According to MACE-MPA-0 (machine-learned potential), MgTi2O4 (Fd-3m) (+2% biaxial strain in the (001) plane) has an average volume per atom of 11.2 A^3/atom.

At the DFT (PBEsol) level, monoclinic Al3In2N7Sc2 (Cm) (biaxially strained by -1.5% in the (001) plane) (remark: doubtful: the cells may differ in a second way, such as a distortion that only some of them made, so their differences needn't come from the stated change) shows an average volume per atom of 10.7 A^3/atom.

According to MACE-MPA-0 (machine-learned potential), tetragonal GeO4Ti (I41md) has an average volume per atom of 10.2 A^3/atom.

According to SevenNet-0 (machine-learned potential), hexagonal barium titanium trisulfide (P63/mmc) (P = 6 GPa) has an average volume per atom of 21.1 A^3/atom. Measurements on BaTiS3 (P63/mmc) at ambient pressure find a volume of 22.92 Å³/atom (diffraction).

According to PET-OMAD-S (machine-learned potential), η-AuSn4 (Ccce) (biaxially strained by +0.8% in the (010) plane) has an average volume per atom of 24.9 A^3/atom. Experiment gives unstrained AuSn4 (Aea2) a volume of 24.84 Å³/atom (diffraction).

At the DFT (r2SCAN) level, monoclinic As3In5PSb (Cm) shows an average volume per atom of 29.2 A^3/atom.

According to PET-OMat-S (machine-learned potential), rock-salt NaCl (Fm-3m) (P = 4 GPa) has an average volume per atom of 20.3 A^3/atom. Experimentally, NaCl (Fm-3m) at ambient pressure has a volume of 21.99 Å³/atom (293 K, diffraction).

At the MACE-MPA-0 (machine-learned potential) level, tetragonal MoNi (P4/mmm) (biaxially strained by -0.8% in the (001) plane) shows an average volume per atom of 13.1 A^3/atom.

According to SCAN, RuIr (R-3m) has an average volume per atom of 13.4 A^3/atom.

At the DFT (r2SCAN) level, B1 scandium monoarsenide shows an average volume per atom of 20.6 A^3/atom. As measured, ScAs (Fm-3m) has a volume of 20.39 Å³/atom (diffraction).

According to DFT (PBEsol), CSi9 (I-4) has an average volume per atom of 17.6 A^3/atom.

At the DFT (PBE) level, tetragonal perovskite strontium tin oxide (P = 7.5 GPa) shows an average volume per atom of 13.1 A^3/atom. As measured, SrSnO3 (Pnma) at ambient pressure has a volume of 13.13 Å³/atom (diffraction).

At the SevenNet-l3i5 (machine-learned potential) level, tetragonal LaO2STi (P4/mmm) (P = 12 GPa) shows an average volume per atom of 13.7 A^3/atom.

At the DFT (PBE) level, orthorhombic Ge2NiPt (Pmc21) (biaxially strained by +2.4% in the (001) plane) shows an average volume per atom of 15.6 A^3/atom.

At the PET-OMat-S (machine-learned potential) level, tetragonal C5GeSi4 (I-4m2) (biaxially strained by +2.4% in the (001) plane) shows an average volume per atom of 11.1 A^3/atom.

According to PET-OMat-S (machine-learned potential), orthorhombic B2Fe3Pt (Fmm2) has an average volume per atom of 10.0 A^3/atom.

At the PBE+D3(BJ) level, monoclinic In3SSe2 (Cm) (biaxially strained by +1% in the (100) plane) shows an average volume per atom of 28.7 A^3/atom.

At the MACE-MPA-0 (machine-learned potential) level, orthorhombic AlGa2InP4 (Amm2) shows an average volume per atom of 22.3 A^3/atom.

According to DFT (LDA), cubic cesium cadmium trichloride (biaxially strained by +3% in the (001) plane) has an average volume per atom of 27.7 A^3/atom. When unstrained CsCdCl3 (Pm-3m) is measured, the volume is 28.12 Å³/atom (diffraction).

According to PET-OMAD-S (machine-learned potential), monoclinic Pb3S2Se (Cm) (remark: doubtful) has an average volume per atom of 26.6 A^3/atom.

According to DFT (PBEsol), monoclinic AsIn3P2 (Cc) (uniaxial [001] strain of +0.5%) has an average volume per atom of 26.3 A^3/atom.

According to PET-OMAD-S (machine-learned potential), monoclinic O7ScSi2Y (C2) (biaxially strained by +1.6% in the (100) plane) has an average volume per atom of 12.3 A^3/atom.

At the rev-vdW-DF2 level, tetragonal O6PbSn5 (P4mm) shows an average volume per atom of 18.4 A^3/atom.

At the DFT (r2SCAN) level, orthorhombic disilver sulfide (Cmcm) (input structure: Cmcm, No. 63) shows an average volume per atom of 20.4 A^3/atom. Experiment gives Ag2S (P21/c) a volume of 18.90 Å³/atom (diffraction).